Simulation summary

## ZrSn2O6 (zirconium tin oxide) in P-31m
DFT-r2SCAN results
calculated Eg: 4.0 eV

## Sr4CrV3O12 in Cmmm
r2SCAN+U results
calculated Eg: 0.4 eV

## Cs2Er2WO12As2 in P2_12_12_1
PBE0 results
remark: 4f levels left out
calculated Eg: 6.8 eV

## TiPb2PoO6 in R3m
DFT-HSE06 results
calculated Eg: 4.0 eV

## SrGa2O4 in Pmmn
DFT-HSE06 results
calculated Eg: 4.8 eV
experiment: SrGa2O4 (phase not stated): optical gap 4.7 eV (optical absorption)

## CaSn4Se5 in R-3m
r2SCAN+rVV10 results
calculated Eg: 0.0 eV

## Ti6PtPb in P-4m2
DFT-r2SCAN results
calculated Eg: 0.0 eV

## WMoSe4 (tungsten molybdenum selenide) in P-6m2
HSE06+D3 results
calculated Eg: 1.1 eV
experiment: Mo0.5W0.5Se2 (monolayer, P63/mmc): optical gap 1.65 eV (monolayer, 12 K, photoluminescence)

## Na4LiC2N7 in I4/mmm
DFT-HSE06 results
calculated Eg: 4.2 eV

## V6BiLuLa4O24 in C2
DFT-HSE06 results
calculated Eg: 4.3 eV

## Sn3Ge4Si in P-43m
evGW0 results
calculated Eg: 0.5 eV

## Co2AlGe2 (cobalt aluminum germanide) in P-3m1
DFT-r2SCAN results
calculated Eg: 0.0 eV